Simulation summary

| formula | symmetry | theory | remark | result | measured |
|---|---|---|---|---|---|
| zinc-blende InSb | F-43m | vdW-DF-cx | - | C33 58.8 GPa; C44 26.2 GPa; C66 26.2 GPa | C44 30.2 GPa (cubic, single crystal, 298 K) |
| Ca1 O4 W1 | I41/a, No. 88 | PBE0 | - | electronic part of the relative permittivity (εel) 3.39 | electronic permittivity 3.4 (in the basal plane) |
| I6 Te1 Tl2 | P21/c, No. 14 | revTPSS | - | atomic volume 41.7 Å3/atom | volume 40.12 Å³/atom (diffraction) |
| CsCl-type CsBr | - | optB86b-vdW | - | a-axis lattice constant 4.263 Å | a = 4.29 Å (cubic CsCl type, quoted experimental value) |
| spinel LiTi2O4 | - | AM05 | the same as without the splitting, since it is a metal in AM05 | highest zone-center phonon frequency with LO-TO splitting 628 cm⁻¹ | - |
| ZnS2 | Pa-3 | revPBE+D3 | - | ΔEf -0.49 eV/atom | - |
| naquite (FeSi) | - | rev-vdW-DF2 | - | shear modulus (isotropic average) 143 GPa; Young's modulus (isotropic average) 353 GPa; isotropic transverse contraction ratio 0.233; C11 386 GPa; C12 137 GPa; C13 137 GPa | shear modulus 116.5 GPa (ultrasonic interferometry with synchrotron X-rays), Young's modulus 310 GPa, C11 316.7 GPa (single crystal, 300 K), C12 113 GPa (single crystal, 300 K) |
| Cs2AgBiCl6 double perovskite | Fm-3m | revPBE+D3 | - | atomic volume 32.1 Å3/atom | volume 31.43 Å³/atom (293 K, diffraction) |
| Al2 Os1 | I4/mmm, No. 139 | OFR2 | - | ΔEf -0.56 eV/atom | - |
| hexagonal NiS | - | LAK | - | shear modulus (isotropic average) 45.7 GPa; Young's modulus (isotropic average) 119 GPa; isotropic transverse contraction ratio 0.297; C11 189 GPa; C12 75.2 GPa; C13 51.9 GPa | - |
| rocksalt YbSe | - | DFT (LDA) | - | shear modulus (isotropic average) 48.9 GPa; Young's modulus (isotropic average) 118 GPa; isotropic transverse contraction ratio 0.204; C11 181 GPa; C12 8.9 GPa; C13 8.9 GPa | - |
| corundum-type V2O3 | R-3c, No. 167 | DFT-r2SCAN | - | ΔEf -2.67 eV/atom | formation enthalpy -1219.4 kJ/mol (298 K) |